First-principles data

OFR2 gives ordered Hf₀.₇₅Ti₀.₂₅Bi (space group Pmmn) a D(E) averaged from about 0.4 eV below to about 0.4 eV above E_F of 0.792 states/eV per atom.
PBEsol+D3(BJ) predicts that Zn on the Cd site (site 4 of 4) in ordered Cd₀.₈Hg₀.₂Se₀.₂Te₀.₈ (space group P1) (1 in 12) (remark: doubtful: it includes the strain energy of another functional's geometry) has a ΔE_sub of -0.09 eV.
rMS-RPBEl predicts that a (112̄0)-oriented surface of ScSe (space group P6̄m2) (16.3 Å film) has a work function φ of 2.98 eV.
DFT (r2SCAN) predicts that a (100)-oriented surface of SrAu₂Al₂ (space group P4/nmm) (6.7 Å film) (remark: doubtful) has a D(E) averaged from about 0.2 eV below to about 0.2 eV above E_F of 0.468 states/eV per atom.
hybrid DFT (HSE06) predicts that a (101̄1)-oriented surface of SrMg₂As₂ (space group P3̄m1) (10.1 Å film) has a valence band maximum below the vacuum level of 4.18 eV.
DFT (r2SCAN) gives the neutral Y self-interstitial in Y₈Ni (space group P6̄2m) (27-atom cell, Ni-rich) a defect formation energy of 1.73 eV.
rev-vdW-DF2 predicts that Bi substituting for Sn (site 1 of 4) in Sn4S3SeTe4 (space group P3m1) (1 in 12) has a D(E) averaged from about 0.4 eV below to about 0.4 eV above E_F of 0.357 states/eV per atom.
DFT (PBEsol) gives Fe₄Pt₃Ni (space group P4/mmm) a cell volume per atom of 12.8 Å³ per atom.
DFT (r2SCAN) gives a (101̄0)-oriented surface of La₃CoAl₃Sn₂ (space group P6̄2m) (19.2 Å film) a D(E) averaged from about 0.2 eV below to about 0.2 eV above E_F of 0.530 states/eV per atom.
DFT (PBEsol) predicts that Fe on the Ni site (site 1 of 4) in ordered TiNiGe₀.₇₅Si₀.₂₅ (space group Pm) (1 in 8) has a D(E) averaged from about 0.4 eV below to about 0.4 eV above E_F of 0.642 states/eV per atom, a spin polarization around the Fermi energy of -3.19 %, a total magnetic moment per cell of 0.772 μ_B and a largest local magnetic moment (spin contribution) of 0.659 μ_B.
SCAN+rVV10 predicts that PdSnS (space group Pca21) has a cell volume per atom of 19.2 Å³ per atom.
DFT (r2SCAN) predicts that Fe₃Pt (space group I4/mmm) has a formation energy per atom of -0.15 eV/atom.
optB88-vdW gives Ta on the Hf site in Mg₂Hf₂Pt₃ (space group R3̄m) (1 in 8) a D(E) averaged from about 0.4 eV below to about 0.4 eV above E_F of 0.479 states/eV per atom.
MACE-MPA-0 (machine-learned potential) predicts that a (101)-oriented surface of La₂Y₄Sn₃O₂ (space group I4/mmm) (9.1 Å film) has a surface energy per unit area of 0.79 J/m².
hybrid DFT (HSE06) gives the (11-20) surface of UBi2O6 (space group P-3m1) (3.9 Å film) a valence band maximum below the vacuum level of 6.93 eV.
PET-MAD-S 1.6 (machine-learned potential) predicts that LaY₃Sc₄Pt₈ (space group I4/mmm) has a v_t (polycrystal) of 1.637 km/s and an elastic-constant Debye temperature T_D of 203.2 K.
r2SCAN+D3(BJ) predicts that a 2D sheet of VCl₃ (space group C2/m) (2 layers) has a largest local magnetic moment (spin contribution) of 1.814 μ_B.
hybrid DFT (HSE06) predicts that the (10-10) surface of Cd5ZnSe6 (space group P31m) (19.1 Å film) has a valence band maximum below the vacuum level of 6.24 eV.
DFT (r2SCAN) gives a (001)-oriented surface of MgCu₄P₂ (space group P4₂/mnm) (9.3 Å film) a surface energy per unit area of 0.98 J/m².
DFT (PBEsol) predicts that a neutral Ca vacancy defect in CaLa₃Se₄ (space group Pm3̄m) (32-atom cell, from the pure elements) has a defect formation energy of 1.74 eV.
vdW-DF-C09 predicts that ordered Sr₀.₅Ca₀.₅PdGa₂Si (space group C2) has a formation energy per atom of -0.61 eV/atom.
PET-OMat-S (machine-learned potential) gives RhCo₄Al₅ (space group P4/mmm) a stiffness matrix element C44 of 130.1 GPa, a Hill-averaged Poisson ratio of 0.265, an isotropic aggregate V_P of 6.867 km/s, a v_t (polycrystal) of 3.883 km/s and an elastic-constant Debye temperature T_D of 561.5 K.
DFT-LDA gives a 2D sheet of CoI₃ (space group R3̄) (2 layers) a calculated lowest direct band-gap energy E_dir of 0.680 eV.
MACE-MPA-0 (machine-learned potential) predicts that Pt₈In (space group I4/mmm) has a stiffness matrix element C44 of 67.74 GPa, a Hill-averaged Poisson ratio of 0.389, an isotropic aggregate V_P of 3.913 km/s, a v_t (polycrystal) of 1.666 km/s and an elastic-constant Debye temperature T_D of 222.2 K.
DFT (PBEsol) gives a (010)-oriented surface of Sc₆Te₂Se (space group C2/m) (5.7 Å film) a surface energy per unit area of 1.21 J/m².
hybrid DFT (HSE06) predicts that a slab cut parallel to the (110) plane of Pd₈Cu (about 12 Å thick ({100} on the underlying cubic axes), with Au for the outermost Pd) has a calculated band gap of 0.00 eV.
DFT (PBEsol) gives As on the Cd site in stannite Cu₂CdSnS₄ (1 in 4) (remark: doubtful) a total magnetic moment per cell of 0.166 μ_B and a largest local magnetic moment (spin contribution) of 0.021 μ_B.
DFT (r2SCAN) predicts that a (101̄1)-oriented surface of Ta₇Fe₆ (space group R3̄m) (12.5 Å film) (remark: doubtful) has a surface energy per unit area of 2.98 J/m².
r2SCAN+rVV10 gives the (11-20) surface of RbPdF6 (space group R-3m) (11.6 Å film) a calculated band gap of 0.00 eV.
hybrid DFT (HSE06) predicts that Au on the Pd site (site 1 of 4) in Ti₂NbPd₈ (space group P1̄) (1 in 24) has a D(E) averaged from about 0.4 eV below to about 0.4 eV above E_F of 0.394 states/eV per atom.
BEEF-vdW gives cubic inverse perovskite Ca₃GeO a cell volume per atom of 21.6 Å³ per atom. Experiment gives it a volume of 21.14 Å³/atom (diffraction).
DFT (r2SCAN) gives SrGaTaO₅ (space group C2/c) an optical absorption threshold at 10 per micron of 4.910 eV, a power reflection coefficient at 589 nm of 11.68 %, an optical constant n at 589 nm of 2.038, an optical constant k at λ = 589 nm of 0.000, an optical constant n at 193 nm of 1.852 and an optical constant k at λ = 193 nm of 1.171.